{"compound": "NiCaO3", "space_group": "R-3c", "system": "(11-20) surface, 5.3 Å slab", "method": "HSE06 hybrid DFT", "ionization energy [eV]": 7.0}
{"compound": "BaMgO2", "space_group": "P4/nmm", "system": "(100) surface, 5.9 Å film", "method": "DFT (PBEsol)", "ionization energy [eV]": 4.0}
{"compound": "ordered HgSe0.5Te0.5", "space_group": "P-4m2", "system": "(100) surface, 11.2 Å slab", "method": "HSE06 hybrid DFT", "ionization energy [eV]": 5.4}
{"compound": "MgBaAsF", "space_group": "P4/nmm", "system": "(100) surface, 6.5 Å slab", "method": "r2SCAN+SOC", "ionization energy [eV]": 3.7}
{"compound": "ordered GeSe0.5Te0.5", "space_group": "Pmc21", "system": "2D sheet, 1 ML", "method": "SCAN", "remark": "doubtful", "ionization energy [eV]": 4.4}
{"compound": "ZnSnCdO3", "space_group": "P21/m", "system": "(010) surface, 8.8 Å slab", "method": "r2SCAN+D3(BJ)", "ionization energy [eV]": 5.2}
{"compound": "AlGaSe3", "system": "2D sheet", "method": "WC", "ionization energy [eV]": 6.1}
{"compound": "SiSn", "space_group": "P4322", "system": "(001) surface, 8.9 Å film, hydrogen-capped", "method": "HSE06 hybrid DFT", "ionization energy [eV]": 5.3}
{"compound": "InZnNO", "space_group": "Pmc21", "system": "(010) surface, 17.4 Å slab", "method": "DFT (PBEsol)", "ionization energy [eV]": 5.5}
{"compound": "PtSn4S3Se7", "space_group": "Cm", "system": "2D sheet, 1 ML", "method": "r2SCAN+rVV10", "remark": "doubtful", "ionization energy [eV]": 6.3}
{"compound": "AgScSrSSe2", "space_group": "Cmcm", "system": "(110) surface, 3.8 Å slab", "method": "HSE06 hybrid DFT", "ionization energy [eV]": 5.2}
{"compound": "Sn2Zn2GeO8", "space_group": "C2/m", "system": "(100) surface, 10.4 Å slab", "method": "AM05", "ionization energy [eV]": 7.0}
{"compound": "AuAgCl4", "system": "V(Cl)^{0} center (2-fold site) in a sheet, 36-atom supercell", "method": "HISS", "remark": "doubtful", "ionization energy [eV]": 8.2}
{"compound": "IrNaRb2Br6", "space_group": "P-3m1", "system": "(10-10) surface, 19.1 Å slab", "method": "vdW-DF-cx", "ionization energy [eV]": 4.9}
{"compound": "Ti2ZrHfS8", "system": "Sn(Ti) center in a sheet, 1 in every 6 substituted", "method": "DFT (PBEsol)", "ionization energy [eV]": 6.1}
{"compound": "VLuO3 perovskite", "system": "(001) surface, 7.7 Å slab", "method": "HSE06 hybrid DFT", "ionization energy [eV]": 4.6}
{"compound": "HgCu2GeSe2Te2", "space_group": "Fmm2", "system": "(110) surface, 8.9 Å slab", "method": "DFT (PBEsol)", "ionization energy [eV]": 4.8}
{"compound": "NaCNS", "space_group": "Pnma", "system": "(010) surface, 10.0 Å slab", "method": "DFT-LDA", "ionization energy [eV]": 5.8}
{"compound": "InSbO3", "space_group": "R-3", "system": "2D sheet, 1 ML", "method": "MS0", "ionization energy [eV]": 5.8}
{"compound": "gamma′-GaSe", "space_group": "R-3m", "system": "sheet, 3 layers", "lab value": "GaSe (P-6m2): ionisation energy 5.4 eV (ultraviolet photoemission in ultrahigh vacuum)", "method": "TASK", "ionization energy [eV]": 5.5}
{"compound": "Al6AsSb5", "space_group": "C2", "system": "(100) surface, 12.9 Å slab", "method": "TPSS", "ionization energy [eV]": 4.9}
{"compound": "In3Ga2PAs4", "space_group": "Cm", "system": "(010) surface, 4.2 Å film", "method": "DFT-LDA", "ionization energy [eV]": 5.4}
{"compound": "ordered HfS0.5Se1.5", "space_group": "P2/m", "system": "2D sheet, 1 ML", "method": "r2SCAN+D3(BJ)", "ionization energy [eV]": 6.0}
{"compound": "NaCoF3", "space_group": "Pnma", "system": "(100) surface, 8.4 Å film", "method": "r2SCAN+rVV10", "remark": "not the ground state", "ionization energy [eV]": 5.4}